1. In2Se3 (P31m), no spin: r²SCAN+rVV10 volume per atom 27.6 A^3/atom [expt.: In2Se3 (R-3m): volume 27.85 Å³/atom (diffraction)]
2. Ti5Ir4 (P-3m1): r²SCAN density ρ 12.40 g cm⁻³, formation energy ΔE_cp relative to the most competing phases 76 meV per atom, cohesive energy 6.59 eV atom⁻¹, N(E_F) 0.78 per eV per atom
3. HfTa2C3 (Immm), (103) surface: r²SCAN vacuum work function 3.34 eV
4. MgZnMoO5 (C2/m): r²SCAN incompressibility 55 GPa
5. Ba3Lu4O9 (R3): r²SCAN calculated energy band gap 3.95 eV [expt.: band gap 5.64 eV (powder, diffuse reflectance)]
6. Ba2Zn2As2O(112) surface (P-4m2): PET-MAD ΔE_ads of undissociated CH4 (relaxed and computed with an ML potential) -0.18 eV
7. La9C48O8 (P-3m1): r²SCAN+rVV10 calculated energy band gap 0.00 eV
8. CaAl2C2 (P-3m1), (01-11) surface, slab: large: the study of adsorption in HSE06 (starting from r²SCAN's structures) HSE06 adsorption energy of H -0.06 eV
9. KBa3(CN2)(N3)F4(001) surface (Cmme): band alignment in G0W0 (on r²SCAN's bands) IP (G0W0, most stable surface) 3.78 eV, EA (G0W0) -2.32 eV
10. monoclinic diarsenic tritelluride: r²SCAN+D4 formation energy per atom 0.00 eV atom⁻¹ [expt.: formation enthalpy -9 kcal/mol (298 K)]
11. Ge3Mo4N3 (P63/mcm): r²SCAN maximum on-site magnetic moment 0.73 μ_B, magnetisation μ_0M 0.00 T, abs(P(E_F)) 0.00 %, energy of the lowest non-ferromagnetic order relative to the ferromagnetic state -32.7 meV per magnetic atom
12. ScNi4Si(10-10) surface (P63/mmc), no spin: r²SCAN surface energy γ 1.97 J/m^2
13. VCoP (Pnma): r²SCAN volume per atom 11.4 A^3/atom
14. ordered GaSe0.5S0.5 (Pmn21): r²SCAN+rVV10 incompressibility 33 GPa
15. Ta2InC (P63/mmc), (0001) surface, slab: large: r²SCAN CO adsorption energy (r2SCAN) -0.04 eV
16. Ba6RuO8(001) surface (I4/mmm), slab: large: RPBE RPBE ΔE_ads(*H) -0.43 eV, *CO adsorption energy ΔE from RPBE -0.73 eV, ΔE_H* − ΔE_CO* from RPBE 0.30 eV
17. BaZn(CN2)2 (I-42d): r²SCAN incompressibility 57 GPa
18. Rh2TlAs2 (I4/mmm): GGA-PBEsol calculated energy band gap 0.00 eV
19. AgCuHgSnS4 (I-4): r²SCAN formation energy per atom -0.35 eV atom⁻¹
20. Ca2AgReO6 (P21/c): r²SCAN incompressibility 98 GPa
21. Ba6Mg2MnHfMo2O18 (Immm): r²SCAN formation energy per atom -2.94 eV atom⁻¹
22. FeAlCrO4 (Imma), (110) surface: r²SCAN (remark: may be polar) surface energy γ 1.46 J/m^2
23. ScTiN(0001) surface (R-3m): r²SCAN vacuum work function 3.88 eV
24. Sc3HfTaSnB8Sb (P3m1): r²SCAN volume per atom 12.5 A^3/atom
25. K2AgSb (Cmcm): DD-r²SCANH with spin-orbit coupling excess of the smallest direct bandgap over the fundamental bandgap at the DD-r2SCANH level 0.23 eV
26. Sr3W2O9 (C2/c): HSE calculated direct band gap 4.32 eV
27. Be3TeSe2(116) surface (I-4m2): r²SCAN+rVV10 surface energy γ 0.60 J/m^2
28. TaVO5 (Pnma): r²SCANh calculated direct band gap 3.43 eV, density ρ 4.54 g cm⁻³, formation energy ΔE_cp relative to the most competing phases -40 meV per atom
29. Cs5LiY6Se12 (P321): r²SCAN+rVV10 density ρ 4.72 g cm⁻³, formation energy ΔE_cp relative to the most competing phases 19 meV per atom, cohesive energy 4.68 eV atom⁻¹
30. U2Zr7C5N4 (Immm): r²SCAN density ρ 8.64 g cm⁻³, formation energy ΔE_cp relative to the most competing phases 47 meV per atom, cohesive energy 7.32 eV atom⁻¹, N(E_F) 0.40 per eV per atom
31. CrNb10VAsTe15 (Pm): r²SCAN (remark: the magnetic order is undecided) net spin moment 0.13 μ_B/atom
32. K2Hf(AsO4)2 (P-3), neutral O vacancy, O-rich: r²SCAN formation enthalpy 2.50 eV